DFT results

[DFT-PBEsol] TaTiN₂ [P6̄]: lattice constant a = 5.112 Å, lattice constant c = 5.674 Å
[DFT-PBEsol] Ta₃CN₂ [Amm2]: lattice constant a = 5.826 Å, lattice constant b = 9.005 Å, lattice constant c = 5.256 Å, density = 14.04 g/cm³, mean distance to the nearest neighbour = 2.083 Å, shortest distance between two atoms = 2.035 Å
[DFT-PBE] lead metaantimonate [P3̄1m]: lattice constant a = 5.397 Å, lattice constant c = 5.469 Å, density = 6.580 g/cm³, mean distance to the nearest neighbour = 2.094 Å, shortest distance between two atoms = 2.031 Å; vs measured: a = 5.301, c = 5.379 Å (diffraction)
[DFT (LDA)] α-germanium (0 0 1), slab thickness 4.3 Å, H-passivated: surface energy relative to the bulk and H2 molecules = 0.261 J/m²
[PBE0@PBE] Li₂TaNbS₆ [R3]: theoretical band gap = 2.37 eV
[PET-OMAD-S (machine-learned potential)] InGa₂As₂Bi [P3m1]: volume = 27.1 Å³/atom
[DFT (LDA)] trigonal Te [P3221], neutral Te vacancy, under +1% of biaxial strain in the (0001) plane, 27-atom cell (remark: doubtful): net spin moment of the cell = 0.000 μB
[rigid-ion Morse (force field)] SnSiGeO₆ [P1]: shear modulus (Hill average) = 13.14 GPa, Young's modulus (Hill average) = 29.60 GPa, highest zone-centre vibration of the computed cell = 1003 cm⁻¹, energy of mixing from SnSi2O6 and SnGe2O6 in the C2 structure = 4.652 meV/atom, Poisson's ratio (Hill average) = 0.126, longitudinal speed of sound in a polycrystal = 2.924 km/s